With DFT (r2SCAN), we obtain for MgAlGeN$_3$ in Cc, No. 9 a formation energy per atom of -1.03 eV/atom.
With DFT (r2SCAN), we obtain for YSc₂TlN in P4/mmm, #123 a density ρ of 6.86 g/cm3, a cohesive energy (E$_{coh}$) of 4.95 eV/atom and an electronic density of states at the Fermi level N(E$_F$) of 0.459 per eV per atom.
With QSGW, we obtain for SrZrN2 in R-3m a lowest direct quasiparticle bandgap at the QSGW level of 2.28 eV.
Calculations on Sc$_2$Hf$_3$N$_5$ in I4/mmm, No. 139 with DFT (r2SCAN) yield a calculated energy gap of 0.00 eV.
With DFT (r2SCAN), we obtain for Ti$_4$CuAu$_3$ in Pmmn, No. 59 a modulus of rigidity of 51 GPa and an E of 136 GPa.
Calculations on Cu$_3$S$_8$ in R$\bar{3}$, No. 148 with r2SCAN+rVV10 yield an average volume per atom of 17.0 Å³ per atom.
Calculations on SrAgGa$_6$ in P4/mmm, No. 123 with DFT (r2SCAN) yield an average volume per atom of 20.3 Å³ per atom.
With DFT (r2SCAN), we obtain for Ni$_9$Pt in P4/m, No. 83 a surface energy γ of the lowest-energy face in its most stable termination of 2.01 J/m², a work function Φ for the most stable facet and termination of 4.90 eV and an exposed Pt fraction on the most stable surface (top view) of 10 %.
With DFT (r2SCAN), we obtain for the (10-13) surface of TiMoN2 in P63/mmc a WF of 3.60 eV.
Calculations on LaBO3 in C2/c with DFT (r2SCAN) yield an average volume per atom of 12.6 Å³ per atom. In the lab, LaBO3 (Pnma) shows a volume of 12.39 Å³/atom (296 K, diffraction).
Calculations on the (11-23) surface of LaMg3Sb3 in R-3 with r2SCAN+rVV10 yield a valence band maximum below the vacuum level of 4.28 eV.
With HSE06 without dispersion (on r2SCAN+D4's structures), we obtain for GaTa$_{52}$Se$_{27}$ in I4, No. 79 (scheme: MBD-FI, parts: layers) a HSE06 exfoliation energy without dispersion correction of 1.7 meV/Å².
Calculations on Hf$_2$Pt$_2$SnGe(011) in Pmn2$_1$, No. 31 with r2SCAN+rVV10 yield a surface energy per unit area of 1.77 J/m².
Calculations on Ca$_9$Sb$_2$(BO$_3$)$_3$As in P6$_3$/mmc, No. 194 with DFT (r2SCAN) yield a formation energy per atom of -2.61 eV/atom.
With DFT (r2SCAN), we obtain for Sn$_6$Sb$_4$OTe in Cm, No. 8 a modulus of rigidity of 12 GPa and an E of 33 GPa.
With hybrid DFT (HSE06), we obtain for Cs2HfO3 in P63/mcm a calculated smallest valence-to-conduction band separation at the same k-point of 4.56 eV, a density ρ of 7.28 g/cm3 and an energy relative to competing phases of 218 meV per atom.